Calculated properties

crystal & symmetry & case & functional & result & experiment \\
\hline
LiI & Fm-3m & at 0.5 GPa & DFT-r2SCAN & a 5.951 Å; ρ 4.219 g cm⁻³; average nearest-neighbor distance 2.975 Å; shortest bond length from Li to its first coordination sphere 2.975 Å; longest Li bond length in the first coordination shell 2.975 Å; relative volume change -2.202 % & LiI (Fm-3m) at ambient pressure: density 4.08 g/cm³ (298 K, Eu-activated); LiI (rock salt, Fm-3m) at ambient pressure: a = 6 Å (X-ray diffraction) \\
YGaN₂ & P3m1 & -0.75% biaxial strain in the (11-20) plane & PET-OMat-S (machine-learned potential) & mean atomic volume 15 A^3/atom & - \\
ZnHgS₂ & P4̄m2 & - & PBE0@PBE & computed bandgap 2.3 eV & - \\
delta′-NbN & P63/mmc & +2.4% biaxial strain in the (0001) plane & DFT-PBEsol & a 3.029 Å; c-axis lattice parameter 5.438 Å; ρ 8.217 g cm⁻³; average nearest-neighbor distance 2.215 Å; shortest bond length from N to its first coordination sphere 2.215 Å; longest N bond length in the first coordination shell 2.215 Å & unstrained NbN (hexagonal): density 8.4 g/cm³; unstrained NbN (hexagonal, P63/mmc): a = 2.968, c = 5.548 Å \\
wurtzite BAs & P63mc & - & PET-OMat-S (machine-learned potential) & mean atomic volume 14 A^3/atom & BAs (F-43m): volume 13.63 Å³/atom (diffraction) \\
GaAl₂PSb₂ & Cm & - & PET-MAD-S 1.6 (machine-learned potential) & Debye temperature ΘD from the average sound velocity 317.6 K & - \\
tetragonal PbTiO3 & P4mm & -3% biaxial strain in the (001) plane, other dimensions held & DFT-PBEsol & average nearest-neighbor distance 1.974 Å; shortest bond length from O to its first coordination sphere 1.777 Å; longest O bond length in the first coordination shell 1.915 Å & - \\
B2 AgCd & - & -2.4% uniaxial strain along [111] & MS2 & DOS within ~0.2 eV of EF 0.248 states/eV per atom; avg. Fermi velocity vF 15.29 10⁵ m/s & - \\
cubic K2SiF6 & Fm-3m & - & DFT-PBEsol & electron effective mass 0.56 m₀ & - \\
GaAlP₂ & R3m & on the lattice of InAlP2 & DFT-PBEsol & average nearest-neighbor distance 2.455 Å; average distance from the Ga site to its 4 nearest neighbors 2.457 Å & - \\
zinc-blende ZnSe & F4̄3m & -1% biaxial strain in the (001) plane & PBEsol on HSE06 bands + spin-orbit coupling & electron mobility averaged over all directions at room temperature 811.0 cm²/Vs; directionally averaged electron mobility in the plane of the applied strain at room temperature 812.3 cm²/Vs; out-of-plane component of the electron mobility μn under in-plane strain (300 K) 808.4 cm²/Vs; p-type carrier mobility at room temperature (orientational average) 87.93 cm²/Vs; 300 K average hole mobility in the plane of the applied strain 94.98 cm²/Vs; μh (300 K, perpendicular to the strained plane) 73.82 cm²/Vs & unstrained ZnSe (F-43m): electron mobility 600 cm²/(V s) (295 K), hole mobility 28 cm²/(V s) (298 K) \\
YGa₂ & P6/mmm & - & DFT-r2SCAN & basal-plane resistivity scaling figure of merit (ρ0λ) 14.19 10⁻¹⁶ Ω m²; ρ0λ along c 18.15 10⁻¹⁶ Ω m² & - \\